First-principles data

crystal & space group & system & method & remark & result & measured \\
\hline
W2STe3 & P3m1 & Sb substituting for S, 1 in 4 & rev-vdW-DF2 & - & energy of substitution 2.1 eV & - \\
AlGaIn₄P₆ & P1 & neutral point defect Ga_In (site 2 of 4), 36-atom simulation cell, with respect to the elemental phases & revPBE+D3(BJ) & doubtful: it includes the strain energy of another functional's geometry & ΔE_f -0.4 eV & - \\
ZnCuO₂ & P-4m2 & point defect Ga_Zn, 25% Ga-doped, under +1% (001) epitaxial strain & r2SCAN & - & D(E) averaged from about 0.4 eV below to about 0.4 eV above E_F 0.515 states/eV per atom & - \\
B₂NP (11-20) & R3m & 5.8 Å thick & r2SCAN & - & conduction band minimum below the vacuum level 4.1 eV & - \\
CuO & P42/mmc & (101) surface, 5.0 Å film & PBEsol & - & vacuum work function 5.6 eV & CuO (C2/c): work function = 5.34 eV (photoelectric threshold of semiconductor, surface possibly not fully clean) \\
PdCo₃GeSi₃ & R3 & - & RPBE & doubtful: it includes the strain energy of another functional's geometry & enthalpy of formation -0.3 eV per atom & - \\
WO₃ & Pm-3m & - & r2SCAN & - & cell volume per atom 14 A^3/atom & WO3 (P21/c): volume = 13.22 Å³/atom (diffraction) \\
SnNbS₃Se & Cm & - & rVV10 & - & enthalpy of formation -0.7 eV per atom & - \\
GaInS₂ & P6₃mc & two-dimensional (2D) nanosheet, number of layers: 1 & rVV10 & - & enthalpy of formation -0.6 eV per atom & - \\
theta-Al₂O₃ & - & - & RPBE & doubtful: it includes the strain energy of another functional's geometry & enthalpy of formation -2.8 eV per atom & Al2O3 (corundum, R-3c): formation enthalpy = -1675.7 kJ/mol, or -3.4735 eV/atom (298 K, internally consistent dataset, optimised value) \\
InSbS₂Te & - & two-dimensional (2D) nanosheet & LDA & - & calculated VBM–CBM gap 0.8 eV & - \\
TiZrSi₂ (100) & Pmn2₁ & 5.6 Å thick & PBE & - & average nearest-neighbor distance 2.503 Å; extent of the slab's atomic coordinates along the surface normal 3.919 Å; minimum interatomic distance 2.395 Å & - \\
ZnSiN2 & P3m1 & - & PBE & - & hole effective mass (harmonic mean over directions) 0.650 mₑ & - \\
MoTiTe₄ & P-6m2 & point defect Sb_Te (next to 3 Mo), 25% Sb doping & LDA & - & D(E) averaged from about 0.4 eV below to about 0.4 eV above E_F 0.827 states/eV per atom & - \\
Cd₅PbS₅Te & Cm & - & PBE & - & calculated VBM–CBM gap 1.3 eV & - \\
WSTe & R3m & sheet, 1 layer & vdW-DF & doubtful & ionisation energy 4.4 eV & - \\
WS₂ & - & point defect As_S in a sheet, 1 out of 24 & PBEsol & - & lattice constant a 3.148 Å; thickness excluding van der Waals radii 3.382 Å; avg. dopant–NN distance (3 neighbors) 2.562 Å; ΔA_atom/A_atom 0.118 % & - \\
InScSi₂O₇ & C2 & point defect Sb_Si, 1 out of 6 & r²SCAN+D3(BJ)-ATM & - & cell spin magnetic moment 1 μ_B; maximum spin magnetic moment on a single atom 0.226 μ_B & - \\
Ga₂SeS & P-3m1 & neutral point defect Ga_Se, 32-atom simulation cell, with respect to the elemental phases & PBE+D4 & doubtful: it includes the strain energy of another functional's geometry & ΔE_f 3.0 eV & - \\
Ge3Sb6Se2STe9 & - & sheet & PBEsol & - & average nearest-neighbor distance 2.896 Å; thickness excluding van der Waals radii 10.58 Å; lattice constant a 7.137 Å; average distance between Se and its 6 nearest neighbours 2.966 Å; average distance between S and its 6 nearest neighbours 2.924 Å & - \\
Y₃Sc₄N₇ & C2/m & neutral point defect V_Y (site 1 of 2), 42 atoms per supercell & r2SCAN & doubtful: the moment doesn't fit the electron count, so bands are partly filled on this k-mesh & cell spin magnetic moment 1.556 μ_B; maximum spin magnetic moment on a single atom 0.301 μ_B & - \\
W₄Nb (110) & I4/mmm & 4.5 Å thick & PBEsol & - & D(E) averaged from about 0.2 eV below to about 0.2 eV above E_F 1.112 states/eV per atom & - \\
Ta6SnPb & Pm-3 & - & r²SCAN+rVV10 & - & enthalpy of formation 0.1 eV per atom & - \\
W3MoSi8 & Immm & (010) surface, 11.8 Å film & PET-MAD-S 1.6 (machine-learned potential) & - & surface formation energy 2.2 J/m^2 & - \\